When Cr (Im-3m) is calculated with PBE (remark: in its own antiferromagnetic order), the magnetic moment is 0.0 μB per atom.
We ran PBE on CrF$_{2}$ (P2$_{1}$/c, no. 14) (remark: in its own antiferromagnetic order) and found that its magnetic moment is 0.0 μB per atom.
We ran r²SCAN+D3 on Mn$_{3}$Ta$_{2}$O$_{8}$ (I4$_{1}$/a, no. 88) (remark: D3 may have made this false; in its own antiferromagnetic order) and found that its magnetic moment is 0.0 μB per atom.
Experimentally, LaIr2 (Fd-3m) has a = 7.688 Å (C15 Cu2Mg type). When LaIr$_{2}$ (Fd-3m, no. 227) is calculated with LAK, the lattice constant a is 7.797 Å.
When spinel CdFe$_{2}$O$_{4}$ is calculated with r²SCANh, the volume is 12 Å³ per atom.
In experiments on CuGaS2 (I-42d), the volume is 18.75 Å³/atom (diffraction). When chalcopyrite CuGaS2 (I-42d) is calculated with revTPSS, the volume is 19 Å³ per atom.
When Mn2P2O7 (C2/m) is measured, the volume is 11.45 Å³/atom (diffraction). When thortveitite-type Mn2P2O7 (C2/m) is calculated with r²SCAN+rVV10, the volume is 11 Å³ per atom.
We ran vdW-DF3-opt2 on orthorhombic BeSiN2 (Pna21) and found that its isotropic shear modulus is 177 GPa, its isotropic Young's modulus is 421 GPa, its isotropic Poisson's ratio is 0.190, its elastic constant C11 is 501 GPa, its elastic constant C12 is 122 GPa and its elastic constant C13 is 77.0 GPa.
We ran rev-vdW-DF2 on K$_{3}$Cr$_{2}$P$_{3}$S$_{12}$ (P2$_{1}$/c, no. 14) (remark: it relaxed far from the starting structure; in its own antiferromagnetic order) and found that its magnetic moment is 0.0 μB per atom.
When antiferroelectric KCN is calculated with PBE0 (remark: in the model cell's axes, which needn't be the real crystal's), the elastic constant C11 is 26.2 GPa, the elastic constant C12 is 4.4 GPa, the elastic constant C13 is 17.0 GPa, the elastic constant C33 is 37.4 GPa, the elastic constant C44 is 2.2 GPa and the elastic constant C66 is 4.9 GPa.
We ran B3LYP on NaBaP$_{3}$O$_{9}$ (P2$_{1}$2$_{1}$2$_{1}$, no. 19) and found that its formation energy is -2.6 eV per atom.
We ran HSE06, corrected for spin-orbit coupling on RbPb$_{2}$Cl$_{5}$ (P2$_{1}$/c, no. 14) and found that its formation energy is -1.4 eV per atom.
In experiments on YPtSb (F-43m), the band gap is 0.16 eV (high-temperature resistivity). When YPtSb (F-43m) (on the r2SCAN structure) is calculated with PBEsol with its own U and V, the computed band gap is 0.0 eV.
We ran r²SCAN on GaBr3 (P21/c) and found that its lattice constant a is 9.022 Å, its lattice constant b is 5.789 Å and its lattice constant c is 11.230 Å.
As measured, VB2 (P6/mmm) has a bulk modulus of 322 GPa. When AlB2-type VB$_{2}$ is calculated with r²SCAN+rVV10, the bulk modulus is 300 GPa.
Experiment gives LiCaAlF6 (P-31c) an optical gap of 10.7 eV (optical absorption edge). We ran AM05 on LiCaAlF$_{6}$ (LiCAF) and found that its computed least direct gap is 7.91 eV.
When Sr4V2O4(Se2O5)(SeO3)4 (Fdd2) is measured, a = 12.158, b = 25.161 Å (single crystal, 296 K, single-crystal X-ray diffraction, on the paper's own axes). When Sr$_{4}$V$_{2}$O$_{4}$(Se$_{2}$O$_{5}$)(SeO$_{3}$)$_{4}$ (Fdd2, no. 43) is calculated with optB86b-vdW, the lattice constant a is 12.169 Å, the lattice constant b is 25.033 Å and the lattice constant c is 12.763 Å.
Experimentally, NaSmP2S6 (P21/c) has a volume of 21.80 Å³/atom (diffraction). When NaSmP$_{2}$S$_{6}$ (P2$_{1}$/c, no. 14) is calculated with rVV10, the volume is 22 Å³ per atom.
When Ag4V2O7 (Pbca) is calculated with PBE0 (remark: it relaxed far from the starting structure), the volume is 16 Å³ per atom.
Experimentally, LiCl (Fm-3m) has a = 5.14 Å (298 K). We ran BEEF-vdW on rock salt LiCl (Fm-3m, no. 225) and found that its lattice constant a is 5.149 Å.
In experiments on AlH3 (R-3c), a = 4.449, c = 11.804 Å (powder). We ran r²SCAN on AlH$_{3}$ (R-3c, no. 167) and found that its lattice constant a is 4.425 Å and its lattice constant c is 11.748 Å.
As measured, ZrGeO4 (I41/a) has a volume of 10.41 Å³/atom (diffraction). We ran HSE06 on scheelite ZrGeO$_{4}$ and found that its volume is 10 Å³ per atom.
As measured, ZnFe2O4 (Fd-3m) has a highest zone-centre phonon of 647 cm⁻¹ (spinel, 300 K, Raman spectroscopy). When spinel ZnFe$_{2}$O$_{4}$ (Fd-3m, no. 227) is calculated with rVV10 (remark: without LO-TO splitting), the highest zone-center phonon is 670 cm⁻¹.
Measurements on CuI (F-43m) find a zone-centre LO phonon of 18.7 meV (zincblende, 4 K). We ran HSE06 on γ-CuI (F-43m) and found that its highest phonon at Γ with LO-TO splitting is 141 cm⁻¹ and its LO phonon at Γ is 141 cm⁻¹.